Calculated properties

Calculations on phenacite (beryllium orthosilicate) with r2SCAN meta-GGA yield a volume per atom of 8.8 Å3/atom. When it is measured, the volume is 8.85 Å³/atom (diffraction). With OFR2, we obtain for HfTi2Ir5 (Cmmm, No. 65) a volume per atom of 15.1 Å3/atom.